We ran rVV10 on nickel diselenide (NiSe<sub>2</sub>) (No. 164) and found that its volume is 19 Å³/atom. Experiment gives NiSe2 (Pa-3) a volume of 17.65 Å³/atom (diffraction).
We ran HISS on the (010) surface plane of BaCs<sub>2</sub>S<sub>4</sub>Sn<sub>2</sub> (No. 12) (d<sub>slab</sub> = 8.3 Å) and found that its computed band gap is 2.3 eV.